First-principles data

Q: What does PBEsol give for Hf2Ni2Al [P4/mbm] (biaxially strained by +0.8% in the (001) plane)?
A: The density of states within about 0.2 eV of the Fermi level is 0.628 states/eV per atom.

Q: What does PBE give for NiCu4 [C2/m] (biaxially strained by -1.5% in the (001) plane)?
A: The density of states within about 0.2 eV of the Fermi level is 0.467 states/eV per atom, the energy relative to the unstrained cell is 3.495 meV/atom and the mean in-plane stress, positive in tension is -3.175 GPa.

Q: What does PBE+D3(BJ) give for NbMoS2Se2 [P-6m2]?
A: The density of states within about 0.2 eV of the Fermi level is 0.496 states/eV per atom.

Task: estimate the PBEsol result for B1 SiC.
Answer: density of states within about 0.2 eV of the Fermi level 0.140 states/eV per atom and energy relative to the P3m1 structure 657.8 meV/atom

Task: estimate the rev-vdW-DF2 result for PdSb2S6 [C2/m].
Answer: density of states within about 0.2 eV of the Fermi level 0.299 states/eV per atom

Q: What does WC give for ordered W0.5Mo0.5N [Pmc2_1]?
A: The density of states within about 0.2 eV of the Fermi level is 0.412 states/eV per atom.

Q: What does PBE give for MnFeNi6 [P4/mmm]?
A: The density of states within about 0.2 eV of the Fermi level is 0.716 states/eV per atom, the spin polarisation near the Fermi level is -43.35 % and the largest spin moment on one atom is 3.345 μB.

Task: estimate the LDA result for KIn2CP [P4mm] (remark: doubtful: it relaxed to a cell whose proportions differ from the given one's by over 8%).
Answer: density of states within about 0.2 eV of the Fermi level 0.253 states/eV per atom

Q: What does SCAN give for TaWN2 [P-6m2]?
A: The density of states within about 0.2 eV of the Fermi level is 0.409 states/eV per atom and the mean Fermi velocity is 5.509 10⁵ m/s.

Task: estimate the PBEsol result for GeHfCSn [R3m] (3 GPa).
Answer: density of states within about 0.2 eV of the Fermi level 0.400 states/eV per atom and mean Fermi velocity 7.247 10⁵ m/s

Task: estimate the AM05 result for B2 MgAg [Pm-3m].
Answer: density of states within about 0.2 eV of the Fermi level 0.279 states/eV per atom, mean Fermi velocity 12.85 10⁵ m/s and elastic constant C12 60.33 GPa
When it is measured, the C12 is 56.4 GPa (at 300 K, by ultrasonic pulse-echo, on a single crystal).

Q: What does LAK give for Ag2I3 [R-3c]?
A: The density of states within about 0.2 eV of the Fermi level is 1.067 states/eV per atom.

Task: estimate the r2SCAN result for Hg2H [P-3m1] (fixed Ag2H cell).
Answer: density of states within about 0.2 eV of the Fermi level 0.293 states/eV per atom and mean Fermi velocity 11.71 10⁵ m/s

Q: What does PBE+SOC give for PtAgCuAl [Pmmm] (biaxially strained by -1% in the (001) plane)?
A: The density of states within about 0.2 eV of the Fermi level is 0.366 states/eV per atom and the mean Fermi velocity is 6.988 10⁵ m/s.

Q: What does rev-vdW-DF2 give for TiWN [Cm] (biaxially strained by -1.5% in the (001) plane)?
A: The density of states within about 0.2 eV of the Fermi level is 0.360 states/eV per atom.

Task: estimate the PBE result for LiAl3 [P6_3/mmc] (fixed LiZn3 cell) (remark: doubtful).
Answer: density of states within about 0.2 eV of the Fermi level 0.342 states/eV per atom